Calculated properties

r2SCAN predicts that orthorhombic intermetallic Sr2Pt2Cd [No. 71] has a V/N of 24.9 Å³/atom. Measurements on it find a volume of 24.86 Å³/atom (293 K, diffraction).

r2SCAN+U predicts that CuCr2O7 [C2] has a magnetization M of 0.00 μB per atom.

r2SCAN+rVV10 gives trigonal Fe(OH)F [No. 164] a maximum magnetic moment on an individual atom of 3.63 μ_B, a net magnetization of 1.12 T, a Fermi-level spin polarization magnitude of 100 % and an energetic preference for ferromagnetism over the lowest-lying alternative ordering of 21 meV per magnetic atom.

r2SCAN gives rhombohedral Y3PS3 [No. 161] a density ρ of 4.44 g/cm^3, a ΔE vs. competing phases of 65 meV per atom and a cohesive energy E_c of 5.71 eV/atom.

r2SCAN+rVV10 predicts that tetragonal copper gold bromide (CuAuBr4) [No. 84] has a formation energy per atom of -0.26 eV/atom.

r2SCAN gives SrAl2Si2 [P4/nmm] a V/N of 20.9 Å³/atom.

rev-vdW-DF2 gives orthorhombic PdI2Br2 [No. 65] a V/N of 30.9 Å³/atom.

HSE06 predicts that Pb2(IO3)F3 [Aem2] has a theoretical minimum direct band gap of 4.50 eV.